{"formula": "monoclinic C₁₀H₈Br₂Fe", "sg": "P2₁", "xc": "PET-OMat-S+D3(BJ) (machine-learned potential)", "remark": "without LO-TO splitting", "top zone-centre optical mode [cm^-1]": 3184, "experiment": "highest zone-centre phonon 3110 cm⁻¹ (powder, 295 K, FTIR in KBr pellet)"}
{"formula": "Ir2PtAl3", "sg": "P4/mmm", "xc": "SevenNet-l3i5 (machine-learned potential)", "remark": "without LO-TO splitting", "top zone-centre optical mode [cm^-1]": 399}
{"formula": "tetragonal Mg₄Sb₂N", "sg": "I4/mmm", "xc": "PBEsol", "remark": "without LO-TO splitting", "top zone-centre optical mode [cm^-1]": 487}
{"formula": "tetragonal Mg₃Be₂SSe₄", "sg": "I-4m2", "xc": "PBEsol", "remark": "without LO-TO splitting", "top zone-centre optical mode [cm^-1]": 522}
{"formula": "tetragonal Pb₄HgS₃Se₂", "sg": "I4/mmm", "xc": "PBEsol", "remark": "without LO-TO splitting", "top zone-centre optical mode [cm^-1]": 281}
{"formula": "orthorhombic Al₂Ga₃Zr₃", "sg": "Pmmm", "xc": "PBEsol", "remark": "without LO-TO splitting", "top zone-centre optical mode [cm^-1]": 312}
{"formula": "Hf2Ag2ZnF14", "sg": "C2/m", "xc": "SevenNet-l3i5 (machine-learned potential)", "remark": "without LO-TO splitting", "top zone-centre optical mode [cm^-1]": 595}
{"formula": "cubic Co₇Ta", "sg": "Fm-3m", "xc": "EAM (force field)", "remark": "without LO-TO splitting", "top zone-centre optical mode [cm^-1]": 308}
{"formula": "C6H16Al2Cl4N2", "sg": "P-1", "case": "at 1 GPa", "xc": "r2SCAN+D3(BJ)", "remark": "without LO-TO splitting", "top zone-centre optical mode [cm^-1]": 3150}
{"formula": "tetragonal SnNiCu₂", "sg": "P4/mmm", "case": "uniaxial strain ∥ [110]: -1.5%", "xc": "PBEsol", "remark": "without LO-TO splitting", "top zone-centre optical mode [cm^-1]": 238}
{"formula": "monoclinic TaNb₂C₂", "sg": "C2/c", "xc": "HSE06", "remark": "without LO-TO splitting", "top zone-centre optical mode [cm^-1]": 710}
{"formula": "hexagonal HgCaGe", "sg": "P6₃/mmc", "xc": "PBEsol", "remark": "without LO-TO splitting", "top zone-centre optical mode [cm^-1]": 222}